DFT results

## Hg2Zn3(CN)4Cl2 [C222]
r2SCAN+rVV10 results
net spin moment: 0.00 μ_B/atom

## PuCl3 [P63/m, No. 176]
DFT (r2SCAN) results
net spin moment: 1.25 μ_B/atom

## Ir3Pt2Be3 [P4/mmm, No. 123]
DFT (r2SCAN) results
remark: the magnetic order is undecided
net spin moment: 0.08 μ_B/atom

## Ra3Pd2AgCd3 [P-62m, No. 189]
DFT (r2SCAN) results
net spin moment: 0.00 μ_B/atom

## Mo3Be [Pm-3n, No. 223]
r2SCAN+rVV10 results
net spin moment: 0.00 μ_B/atom

## PdPtHfS6 [Cm]
optB86b-vdW results
net spin moment: 0.00 μ_B/atom

## CaO2 [C2/c]
DFT (r2SCAN) results
net spin moment: 0.00 μ_B/atom

## Y2C2HCl [Cm, No. 8]
r2SCAN+rVV10 results
net spin moment: 0.00 μ_B/atom

## FeSbSe [P21/c]
DFT (r2SCAN) results
net spin moment: 0.00 μ_B/atom

## FrNa2 [Imma, No. 74]
DFT (r2SCAN) results
net spin moment: 0.00 μ_B/atom

## ZrNbTc [I4mm, No. 107]
DFT (r2SCAN) results
net spin moment: 0.00 μ_B/atom

## NiAs-type CrTe
r2SCAN+rVV10 results
net spin moment: 2.00 μ_B/atom
experiment: saturation moment per atom = 1.065 μB (10 K, magnetisation against field)

## LiCuSn4Te5 [I-4, No. 82]
DFT (r2SCAN) results
net spin moment: 0.00 μ_B/atom

## BiNi3Se6 [R-3, No. 148]
DFT (r2SCAN) results
net spin moment: 0.00 μ_B/atom

## CsLuMgS3 [Cmcm]
DFT (r2SCAN) results
net spin moment: 0.00 μ_B/atom

## Ni2AlSi [P63/mmc]
DFT (r2SCAN) results
net spin moment: 0.00 μ_B/atom

## Sc2AuSi2 [I4/mmm, No. 139]
DFT (r2SCAN) results
net spin moment: 0.00 μ_B/atom

## TiSb [P6/mmm, No. 191]
DFT (r2SCAN) results
net spin moment: 0.00 μ_B/atom

## BaLaPt2Sb2 [P-3m1, No. 164]
DFT (r2SCAN) results
net spin moment: 0.00 μ_B/atom

## Ag3O [P63/mcm, No. 193]
DFT (r2SCAN) results
net spin moment: 0.00 μ_B/atom

## ordered Mg0.5Zn0.5Se [I-42d, No. 122]
r2SCAN+rVV10 results
net spin moment: 0.00 μ_B/atom

## LiCdSb [F-43m, No. 216]
hybrid DFT (HSE06) results
net spin moment: 0.00 μ_B/atom

## Zr2NS2Cl [P-3m1, No. 164]
r2SCAN+rVV10 results
net spin moment: 0.00 μ_B/atom

## Rb3GeOS2 [C2/m, No. 12]
r2SCAN+rVV10 results
net spin moment: 0.00 μ_B/atom

## LiIn3Bi [I4mm, No. 107]
r2SCAN+rVV10 results
net spin moment: 0.00 μ_B/atom

## KCu3Se2 [P-3m1]
r2SCAN+rVV10 results
net spin moment: 0.00 μ_B/atom

## BiPdNbO5 [Pm, No. 6]
r2SCAN+rVV10 results
net spin moment: 0.00 μ_B/atom

## Ba2BiF4 [R3m, No. 160]
r2SCAN+rVV10 results
net spin moment: 0.00 μ_B/atom

## Na3YF6 [P-1, No. 2]
DFT (r2SCAN) results
net spin moment: 0.00 μ_B/atom

## Mg2AuAl3 [R-3m, No. 166]
DFT (r2SCAN) results
net spin moment: 0.00 μ_B/atom

## Ca3Y6Cu5Si5 [Amm2, No. 38]
DFT (r2SCAN) results
remark: the magnetic order is undecided
net spin moment: 0.01 μ_B/atom

## Au2(SO4)3 [I41/a, No. 88]
r2SCAN+rVV10 results
net spin moment: 0.00 μ_B/atom